First-principles data

SG4 predicts that a thin film exposing the (11-20) face of W2Al (about 13 Å thick ({110} on the underlying cubic axes)) has a work function of 4.85 eV.
rMS-RPBEl gives Ag20FeCu11 (I4mm) a density of states within about 0.4 eV of the Fermi level of 0.335 states/eV per atom, a spin polarisation near the Fermi level of -15.17 % and a largest spin moment on one atom of 2.982 μB.
LAK predicts that the neutral Cu self-interstitial (Cu_i) in CuGa5 (I4/mcm) (24-atom cell, Cu-rich) (remark: doubtful: it includes the strain energy of another functional's geometry) has a formation energy of 0.91 eV.
PET-MAD-S 1.6 (machine-learned potential) gives In3Al2P5 (C2/m) a formation energy of -0.20 eV per atom.
r²SCAN+D4 predicts that the (11-20) facet of CsO3Br (R3m) (16.1 Å film) has a surface energy of 0.27 J/m².
r²SCAN gives W substituting for As (W_As) in Ag3AsO4 (P-43n) (1 in 4) a lattice constant a of 6.196 Å, a mean distance from the doped site to its 4 nearest neighbours of 1.791 Å and a change in volume per atom of 2.811 %.
HISS predicts that the (11-20) facet of PbRu2O6 (P-31m) (10.5 Å film) has an electron affinity of 5.38 eV.
r²SCAN predicts that the (001) facet of YSc2Te4 (C2/m) (12.8 Å film) has a density of states within about 0.2 eV of the Fermi level of 0.535 states/eV per atom.
HSE06 gives a neutral Hf-on-W antisite in HfTa2WSi2 (Fmm2) (36-atom cell) a density of states within about 0.4 eV of the Fermi level of 0.440 states/eV per atom.
As measured, undoped ZnSnP2 (I-42d) has a band gap of 1.62 eV. HSE06 gives F substituting for P (F_P) in chalcopyrite ZnSnP2 (I-42d) (1 in 16) a calculated widest gap near the Fermi level of 1.248 eV and a calculated gap between filled and empty levels of 1.248 eV.
r²SCAN predicts that a neutral vacancy on the Ge sublattice (V_Ge) (site 3 of 3) in Ti5Pt3Ni2Ge5 (C2) (30-atom cell) has a net spin moment of the cell of 2 μB and a largest spin moment on one atom of 0.385 μB.
r²SCAN+rVV10 predicts that Rh substituting for vanadium (Rh_V) in high-pressure δ-V2O5 (12.5% Rh) has a net spin moment of the cell of 2 μB and a largest spin moment on one atom of 0.774 μB.
HSE06 gives the (010) facet of Fe5PtPdNi3 (Amm2) (3.6 Å film) a calculated band gap of 0.00 eV.
GGA-PBEsol gives a thin film exposing the (001) face of ordered ScTa0.5Nb0.5Ge (about 15 Å thick, with Zr for the outermost Sc) a work function of 2.99 eV.
HISS gives P substituting for N (P_N) (site 3 of 3) in Ti5NbC3N3 (P3m1) (1 in 12) a density of states within about 0.4 eV of the Fermi level of 0.263 states/eV per atom.
PET-OMat-S (machine-learned potential) predicts that a neutral vacancy on the P sublattice (V_P) in ordered MoAs0.75P0.25 (Pm) (32-atom cell, from the pure elements) has a formation energy of 3.23 eV.
GGA-PBEsol gives the (11-20) facet of FeCoNi3 (R3m) (7.4 Å film) a surface energy of 2.74 J/m².
GGA-PBEsol predicts that Ru2RhCo4 (Cm) has a volume of 11.8 Å³ per atom.
MACE-MPA-0 (machine-learned potential) gives ordered Cs0.5Li0.5I (P4/nmm) a volume of 42.4 Å³ per atom.
HSE06 gives the (001) facet of Cs2PaF7 (C2/c) (13.9 Å film) (remark: doubtful: this method may have relaxed the cell to another structure than the given one) a surface energy of 0.11 J/m².
LDA gives the (11-20) facet of CuH (P63mc) (4.2 Å film) an electron affinity of 4.11 eV.
GGA-PBEsol predicts that Nb5S2 (P-1) has a density of states within about 0.4 eV of the Fermi level of 0.707 states/eV per atom.
BLYP predicts that Ir substituting for Ti (Ir_Ti) in Ti3Pt (Pm-3n) (1 in 24) (remark: doubtful: it includes the strain energy of another functional's geometry) has a substitution energy of -1.28 eV.
MACE-MPA-0 (machine-learned potential) gives Ba2Sn3O8 (C2/m) a volume of 16.8 Å³ per atom.
HSE06 predicts that the (100) facet of AgZn2AlSe4 (I-42m) (14.4 Å film) has a surface energy of 0.58 J/m².
r²SCAN+D3(BJ) gives a neutral Zn vacancy (site 1 of 5) in MgZn5SSe5 (Cm) (36-atom cell) (remark: doubtful: the moment doesn't fit the electron count, so bands are partly filled on this k-mesh) a calculated widest gap near the Fermi level of 2.106 eV and a calculated gap between filled and empty levels of 0.000 eV.
HSE06 predicts that TaWC (P-3m1) has a formation energy of -0.38 eV per atom.
HSEsol+SOC predicts that the (101) facet of BaZnTiSe4 (P4/nbm) (9.6 Å film) has an electron affinity of 3.34 eV.
r²SCAN predicts that Ba4Sr2Ca3 (C2/m) has a shortest distance between two atoms of 4.035 Å.
r²SCAN predicts that a neutral As-on-Mg antisite (As_Mg) in CsMg2Zn2As3 (P-4m2) (32-atom cell) has a mean outward shift of the defect site's first shell of neighbours of 0.050 Å and a largest shift of a host atom of 0.125 Å.
In the lab, SrTiO3 (I4/mcm) shows a band gap of 3.25 eV (perovskite, single crystal, 8 K, time-gated photoluminescence). HSE06 gives tetragonal SrTiO3 a calculated widest gap near the Fermi level of 3.353 eV and a calculated gap between filled and empty levels of 3.353 eV.
SevenNet-0 (machine-learned potential) predicts that the (001) surface of PtBiSb (P213) (9.9 Å film) has a surface energy of 0.45 J/m².